First-principles data

| crystal | symmetry | theory | theoretical energy band gap [eV] | experiment |
|---|---|---|---|---|
| Na3Mg2WO6 | C2/m | HSE06 | 1.84 | - |
| CrMo5Ta6 | #71 | r2SCAN | 0.00 | - |
| BaCoOS | Cmcm | HSE06 | 3.12 | band gap 1.3 eV (single crystal, 295 K, optical conductivity from reflectance) |
| BeHgS2 | #8 | HSE06 | 2.07 | - |